Calculated properties

In experiments on Pb (Fm-3m), the bulk modulus is 46 GPa (293 K). We ran GGA-PBEsol on fcc lead and found that its compression modulus is 48 GPa. When LiTaO3 (R3c) is measured, the bulk modulus is 124.6 GPa (single crystal, 298 K, constant E, Reuss value from measured single-crystal elastic constants). When ferroelectric lithium tantalate in #161 is calculated with PET-MAD-S 1.6 (machine-learned potential), the compression modulus is 127 GPa. We ran GGA-PBE on CdZn5S5Se in P3m1 and found that its compression modulus is 63 GPa. When orthorhombic MoTi in #65 is calculated with r²SCAN, the compression modulus is 183 GPa. We ran SevenNet-0 (machine-learned potential) on tetragonal SnPbCu2Te4 in #82 and found that its compression modulus is 36 GPa. When trigonal Al2Ta3Hf3C4 in #156 is calculated with MACE-MPA-0 (machine-learned potential), the compression modulus is 189 GPa. When In5Ga3N8 in P-4 is calculated with PET-OMAD-S (machine-learned potential), the compression modulus is 147 GPa. When trigonal V2HfSi3C6 in #157 is calculated with MACE-MPA-0 (machine-learned potential), the compression modulus is 190 GPa. Measurements on AlSb (F-43m) at ambient pressure find a bulk modulus of 58.2 GPa. When wurtzite aluminum antimonide in #186 (at 0.5 gigapascals) is calculated with GGA-PBE, the compression modulus is 52 GPa. We ran AM05 on fluorite-type platinum dialuminide in #225 and found that its compression modulus is 140 GPa. When zinc blende Si0.5Ge0.5 is calculated with GGA-PBE, the compression modulus is 74 GPa. When monoclinic Al3Se2S in #8 is calculated with PET-OMAD-S+D3(BJ) (machine-learned potential), the compression modulus is 38 GPa. In the lab, Nb (Im-3m) shows a bulk modulus of 169 GPa (298 K, isothermal, ultrasonic). We ran r²SCAN on body-centered cubic niobium and found that its compression modulus is 180 GPa. When orthorhombic Zr2MgO5 in #63 is calculated with SevenNet-0+D3(BJ) (machine-learned potential), the compression modulus is 141 GPa. We ran PET-MAD-S 1.6 (machine-learned potential) on SnGe5Se6 in Pm and found that its compression modulus is 31 GPa. When tetragonal Ni5PdFeMn in #123 is calculated with PET-OMat-S (machine-learned potential), the compression modulus is 134 GPa. As measured, Au (Fm-3m) has a bulk modulus of 167 GPa (fcc, commercial purity). We ran rev-vdW-DF2 on fcc gold and found that its compression modulus is 159 GPa. Measurements on Ti (P63/mmc) find a bulk modulus of 108 GPa (polycrystal, 293 K). We ran GFN1-xTB (tight binding) on α-titanium in #194 and found that its compression modulus is 155 GPa. When cubic Sc3ZrN4 in #221 is calculated with r²SCAN, the compression modulus is 229 GPa. As measured, CdS (P63mc) has a bulk modulus of 62 GPa. We ran r²SCAN+rVV10 on trigonal cadmium sulfide (CdS) in #154 (remark: doubtful: the cell is unstable against strain in DFT) and found that its compression modulus is 87 GPa. We ran r²SCAN on CuAu-ordered In0.5Ga0.5Sb and found that its compression modulus is 44 GPa. When orthorhombic Ni9FeMn2 in #65 is calculated with MEAM (force field), the compression modulus is 180 GPa. We ran SevenNet-l3i5 (machine-learned potential) on trigonal VZrN2 in #164 and found that its compression modulus is 304 GPa. When orthorhombic SnPbCsI5 in #69 is calculated with LDA, the compression modulus is 20 GPa. We ran PET-OMat-S (machine-learned potential) on Ta3Mo3Si2C4 in P3m1 and found that its compression modulus is 247 GPa. When tetragonal Al3NiPtIr in #99 is calculated with PET-OMat-S (machine-learned potential), the compression modulus is 186 GPa. We ran SevenNet-l3i5 (machine-learned potential) on orthorhombic ZrHfN in #65 and found that its compression modulus is 172 GPa. We ran SevenNet-0 (machine-learned potential) on Ag3Au3Sn2 in Pm and found that its compression modulus is 72 GPa. When hexagonal InBNP in #187 is calculated with PBE+D3(BJ), the compression modulus is 66 GPa. When monoclinic ordered GaP0.25Sb0.5As0.25 in #6 is calculated with MACE-MPA-0 (machine-learned potential), the compression modulus is 56 GPa. We ran GGA-PBEsol on tetragonal ordered Ba0.5Ca0.5NbO3 in #123 and found that its compression modulus is 189 GPa. We ran GGA-PBEsol on cubic Pd3Ta in #221 and found that its compression modulus is 234 GPa.